Computed values

monoclinic W2InCuO8 (space group P2) by DFT (PBEsol) → volume 11.6 Å³/atom [observed: W2InCuO8 (C2/c): volume 11.68 Å³/atom (diffraction)]
orthorhombic bismuth tungstate (Bi2WO6) (space group Cmce) by DFT (PBEsol) → volume 13.4 Å³/atom [observed: Bi2WO6 (Pca21): volume 13.55 Å³/atom (diffraction)]
orthorhombic FeSrB3O7 (space group Cmme) by PBE+U → volume 9.5 Å³/atom
trigonal cesium scandium molybdate (CsScMo2O8) (space group P-3m1), uniaxial strain ε = +0.5% along [1-100] by CHGNet 0.3.0 (machine-learned potential) → volume 21.3 Å³/atom
trigonal AlAuAg2 (space group P3m1), under an applied pressure of 2.5 GPa by EAM (force field) (remark: doubtful: it relaxed to a cell whose proportions differ from the given one's by over 8%) → volume 16.7 Å³/atom
FeCo2Pd (space group P4mm) by DFT (PBE) → volume 12.4 Å³/atom
orthorhombic AgRe (space group Cmmm) by TPSS → volume 15.8 Å³/atom
NaCl-type indium antimonide by DFT (PBE) → volume 29.1 Å³/atom [observed: InSb (F-43m): volume 33.98 Å³/atom (diffraction)]
n = 2 Ruddlesden–Popper Ti2Sr3O7 by PET-OMat-S (machine-learned potential) → volume 13.3 Å³/atom [observed: volume 12.92 Å³/atom (diffraction)]
orthorhombic ZnCd2S3 (space group Imm2) by r2SCAN+rVV10 → volume 23.0 Å³/atom
tetragonal Ga3Co (space group P42/mnm), uniaxial strain ε = +2% along [100] by DFT (PBE) → volume 16.1 Å³/atom [observed: unstrained Ga3Co (P42/mnm): volume 15.60 Å³/atom (diffraction)]
RuS2 (space group P42/mnm) by DFT (PBEsol) → volume 16.9 Å³/atom [observed: RuS2 (Pa-3): volume 14.72 Å³/atom (diffraction)]